Compound, Symmetry, Case, Functional, Remark, Result, measured
tetragonal ZnAuIrZr, "I-4m2, No. 119", -, PBEsol, doubtful, phonon-limited basal-plane resistivity at 300 K 45.97 μΩ-cm; phonon-limited electrical resistivity ρc at 300 K 63.56 μΩ-cm; λep 0.154; 300 K electron mean free path 18.10 nm, -
rhombohedral Ga3Zn3Hf, "R-3m, No. 166", lattice fixed to that of VZn3Ga3, r2SCAN, -, phonon-limited basal-plane resistivity at 300 K 13.25 μΩ-cm; phonon-limited electrical resistivity ρc at 300 K 19.35 μΩ-cm; λep 0.334; 300 K electron mean free path 12.55 nm, -
hexagonal PdTiP, "P-62m, No. 189", lattice fixed to that of ScPdP, PBEsol, doubtful, phonon-limited basal-plane resistivity at 300 K 238.2 μΩ-cm; phonon-limited electrical resistivity ρc at 300 K 182.2 μΩ-cm; λep 1.075; 300 K electron mean free path 1.010 nm, -
hexagonal Au5Rb, "P6/mmm, No. 191", -, r2SCAN, -, phonon-limited basal-plane resistivity at 300 K 21.53 μΩ-cm; phonon-limited electrical resistivity ρc at 300 K 9.301 μΩ-cm; λep 0.357; 300 K electron mean free path 13.05 nm, -
TiRh4Zn2Mg, P4/mmm, on the lattice of TiRh4Zn2Al, r2SCAN, -, phonon-limited basal-plane resistivity at 300 K 8.533 μΩ-cm; phonon-limited electrical resistivity ρc at 300 K 8.530 μΩ-cm; λep 0.186; 300 K electron mean free path 16.18 nm, -
WRuNi2, I-4m2, -, r2SCAN, -, phonon-limited basal-plane resistivity at 300 K 21.94 μΩ-cm; phonon-limited electrical resistivity ρc at 300 K 15.66 μΩ-cm; λep 0.325; 300 K electron mean free path 6.023 nm, -
Ag3B, P6322, -, PBEsol, doubtful, phonon-limited basal-plane resistivity at 300 K 91.77 μΩ-cm; phonon-limited electrical resistivity ρc at 300 K 65.19 μΩ-cm; λep 0.491; 300 K electron mean free path 11.36 nm, -
Ga2Al3, R-3m, -, PBEsol, -, phonon-limited basal-plane resistivity at 300 K 5.559 μΩ-cm; phonon-limited electrical resistivity ρc at 300 K 4.605 μΩ-cm; λep 0.716; 300 K electron mean free path 10.88 nm, -
rhombohedral Sc2CdO, "R3m, No. 160", -, r2SCAN, -, phonon-limited basal-plane resistivity at 300 K 42.51 μΩ-cm; phonon-limited electrical resistivity ρc at 300 K 204.1 μΩ-cm; λep 0.592; 300 K electron mean free path 3.664 nm, -
BaNi2As2, P-3m1, -, r2SCAN, -, phonon-limited basal-plane resistivity at 300 K 16.47 μΩ-cm; phonon-limited electrical resistivity ρc at 300 K 28.58 μΩ-cm; λep 0.320; 300 K electron mean free path 7.548 nm, "BaNi2As2 (I4/mmm): resistivity 70 μΩ cm (in the basal plane, 295 K, four-probe)"
rhombohedral AlTi2N, "R3m, No. 160", -, r2SCAN, -, phonon-limited basal-plane resistivity at 300 K 14.74 μΩ-cm; phonon-limited electrical resistivity ρc at 300 K 34.76 μΩ-cm; λep 0.270; 300 K electron mean free path 8.055 nm, "AlTi2N (211 MAX phase, P63/mmc): resistivity 34.3 μΩ cm (300 K, sample b, residual resistivity ratio 2.8); AlTi2N (MAX phase, P63/mmc): resistivity 25 μΩ cm (300 K, residual resistivity ratio 8.5)"
tetragonal Ga3AuLa, "I4mm, No. 107", lattice fixed to that of LaNiGa3, PBEsol, -, phonon-limited basal-plane resistivity at 300 K 15.40 μΩ-cm; phonon-limited electrical resistivity ρc at 300 K 16.78 μΩ-cm; λep 0.275; 300 K electron mean free path 13.80 nm, -
SrTiPt, P4/nmm, on the lattice of SrHfPt, PBEsol, -, phonon-limited basal-plane resistivity at 300 K 22.57 μΩ-cm; phonon-limited electrical resistivity ρc at 300 K 203.8 μΩ-cm; λep 0.297; 300 K electron mean free path 5.651 nm, -
hexagonal Cu2YMg, "P63/mmc, No. 194", -, r2SCAN, -, phonon-limited basal-plane resistivity at 300 K 25.41 μΩ-cm; phonon-limited electrical resistivity ρc at 300 K 26.25 μΩ-cm; λep 0.587; 300 K electron mean free path 4.459 nm, -
rhombohedral PtCoGe2Si2, "R-3m, No. 166", lattice fixed to that of CoNiGe2Si2, PBEsol, -, phonon-limited basal-plane resistivity at 300 K 12.49 μΩ-cm; phonon-limited electrical resistivity ρc at 300 K 17.04 μΩ-cm; λep 0.315; 300 K electron mean free path 12.54 nm, -
tetragonal CuIr2Y3, "P4/mmm, No. 123", -, r2SCAN, -, phonon-limited basal-plane resistivity at 300 K 13.23 μΩ-cm; phonon-limited electrical resistivity ρc at 300 K 18.43 μΩ-cm; 300 K electron mean free path 10.52 nm, -